{"compound": "Sn2SbBr", "space_group": "P-6m2", "system": "(11-20) surface, 4.3 Å film", "method": "HSE06 hybrid DFT", "calculated VBM–CBM gap [eV]": 0.75}
{"compound": "chromium(III) bromide", "space_group": "R-3, No. 148", "measured": "optical gap = 1.48 eV (1.6 K, photoluminescence)", "method": "HSE06 hybrid DFT", "calculated VBM–CBM gap [eV]": 2.89}
{"compound": "Nb4CrN5", "space_group": "I4/mmm", "method": "r2SCAN meta-GGA", "remark": "not the ground state", "calculated VBM–CBM gap [eV]": 0.00}
{"compound": "thorium monoantimonide", "system": "(001)-oriented film, roughly 13 Å in thickness, outermost Sb sites occupied by Sn", "method": "rev-vdW-DF2", "calculated VBM–CBM gap [eV]": 0.00}
{"compound": "hafnon (hafnium orthosilicate)", "system": "(110) facet, film 9.3 angstroms in thickness", "measured": "bulk HfSiO4 (amorphous): band gap = 6.0 eV", "method": "HSE06@PBE", "calculated VBM–CBM gap [eV]": 6.29}
{"compound": "iron phosphorus trisulfide", "system": "isolated sheet", "method": "LAK", "calculated VBM–CBM gap [eV]": 0.00}
{"compound": "In2SeS", "space_group": "P3m1, No. 156", "method": "WC", "calculated VBM–CBM gap [eV]": 0.38}
{"compound": "ZnBe3O4(010) surface", "space_group": "Amm2, No. 38", "system": "film 6.8 angstroms in thickness", "method": "DFT (PBE)", "calculated VBM–CBM gap [eV]": 0.49}
{"compound": "Sn4S6TeSe", "space_group": "Cm, No. 8", "method": "HSE06@PBE", "calculated VBM–CBM gap [eV]": 0.78}
{"compound": "bismuth telluride iodide", "space_group": "P63mc, No. 186", "measured": "BiTeI (P3m1): optical gap = 0.46 eV (light polarised E parallel to c, possibly direct transition)", "method": "PBE0@PBE", "calculated VBM–CBM gap [eV]": 2.25}
{"compound": "Ga3As2Sb", "space_group": "I-4m2", "method": "BLYP", "calculated VBM–CBM gap [eV]": 0.00}
{"compound": "PbGe2C(11-20) surface", "space_group": "P-6m2, No. 187", "system": "film 5.9 angstroms in thickness", "method": "DFT-LDA", "calculated VBM–CBM gap [eV]": 0.00}
{"compound": "HgBaO2(11-20) surface", "space_group": "R-3m, No. 166", "system": "film 8.4 angstroms in thickness", "method": "DFT (PBE)", "calculated VBM–CBM gap [eV]": 2.09}
{"compound": "Al3GaZn6O12", "space_group": "Cm, No. 8", "method": "r²SCAN+D3(BJ)-ATM", "calculated VBM–CBM gap [eV]": 1.98}
{"compound": "InGa2Al2As5", "space_group": "R3m", "system": "(11-20) surface, 8.1 Å film", "method": "DFT-LDA", "calculated VBM–CBM gap [eV]": 0.96}
{"compound": "PtSiS(001) surface", "space_group": "P213, No. 198", "system": "film 5.8 angstroms in thickness", "method": "HSE06@PBE", "calculated VBM–CBM gap [eV]": 1.49}
{"compound": "FeAs2", "space_group": "Pnnm", "system": "(100) surface, 5.2 Å film", "measured": "bulk FeAs2 (marcasite, Pnnm): band gap = 0.2 eV (single crystal, electrical resistivity)", "method": "DFT-LDA", "calculated VBM–CBM gap [eV]": 0.00}
{"compound": "tetragonal germania", "measured": "band gap = 4.68 eV (rutile)", "method": "PBEsol+D3(BJ)", "calculated VBM–CBM gap [eV]": 1.64}
{"compound": "indium(III) arsenide", "system": "(110)-oriented film, roughly 9 Å in thickness, outermost As sites occupied by N", "method": "r²SCAN+D4", "calculated VBM–CBM gap [eV]": 0.16}
{"compound": "zinc-blende BP", "space_group": "F-43m", "system": "(110) surface, 14.4 Å film", "measured": "bulk BP (F-43m): band gap = 2.1 eV (indirect)", "method": "DFT (PBEsol)", "calculated VBM–CBM gap [eV]": 0.27}
{"compound": "PdAg3", "system": "(100) film, about 10 Å thick, with Ni for the outermost Pd", "method": "DFT (PBE)", "calculated VBM–CBM gap [eV]": 0.00}
{"compound": "Ta4NbC5", "system": "(100) film, about 9 Å thick ({211} on the underlying cubic axes), with W for the outermost Ta", "method": "optB86b-vdW", "calculated VBM–CBM gap [eV]": 0.00}
{"compound": "Mg2Hg2SeTe3", "space_group": "Pm", "method": "PBE+D3(BJ)", "calculated VBM–CBM gap [eV]": 0.38}
{"compound": "HfTiO4", "space_group": "P4/nbm", "measured": "HfTiO4 (orthorhombic, Pbcn): optical gap = 3.42 eV (nanostructure, nanocrystalline sputtered film, allowed indirect transition, optical transmission)", "method": "r2SCAN meta-GGA", "calculated VBM–CBM gap [eV]": 3.35}
{"compound": "wurtzite AlAs", "space_group": "P63mc", "system": "(10-10) surface, 3.5 Å film", "measured": "bulk AlAs (F-43m): band gap = 2.17 eV (298 K)", "method": "rSCAN", "calculated VBM–CBM gap [eV]": 2.88}
{"compound": "HfTeS", "system": "sheet", "method": "HSEsol", "calculated VBM–CBM gap [eV]": 0.80}
{"compound": "Ti2SiGe(100) surface", "space_group": "Pmn21, No. 31", "system": "film 3.7 angstroms in thickness", "method": "DFT (PBEsol)", "calculated VBM–CBM gap [eV]": 0.00}
{"compound": "beta-platinum diiodide", "method": "HSE06 hybrid DFT", "calculated VBM–CBM gap [eV]": 1.88}
{"compound": "SnHfO4(001) surface", "space_group": "P21/c, No. 14", "system": "film 10.8 angstroms in thickness", "method": "PBE0@PBE", "calculated VBM–CBM gap [eV]": 4.67}
{"compound": "Hf5CN4(110) surface", "space_group": "I4/m, No. 87", "system": "film 5.1 angstroms in thickness", "method": "DFT (PBE)", "calculated VBM–CBM gap [eV]": 0.00}
{"compound": "magnesium germanium nitride(11-20) surface", "space_group": "R3m, No. 160", "system": "film 6.4 angstroms in thickness", "measured": "MgGeN2 (Pna21): band gap = 4.28 eV (film, optical transmittance)", "method": "r2SCAN meta-GGA", "calculated VBM–CBM gap [eV]": 1.31}
{"compound": "Bi3SbSeTe5", "space_group": "Cm", "system": "sheet, 1 layer", "method": "optB88-vdW", "calculated VBM–CBM gap [eV]": 0.97}